Simulation summary

formula & space group & case & observed & functional & result \\
\hline
magnesium germanium diarsenide & I$\bar{4}$2d & pressurized to 3 GPa & - & r2SCAN & calculated E$_g$ 1.49 eV \\
h-magnesium monoxide & - & +0.75% (11$\bar{2}$0) biaxial strain & unstrained MgO (Fm-3m): volume 9.34 Å³/atom (diffraction) & rigid-ion Morse (force field) & cell volume per atom 11.4 Å³/atom \\
aluminum orthoniobate & I$\bar{4}$m2 & - & - & RPA@r²SCAN & formation energy -2.95 eV per atom \\
Pt7Sb & Fm-3m & - & - & PET-OMat-S (machine-learned potential) & cell volume per atom 16.2 Å³/atom \\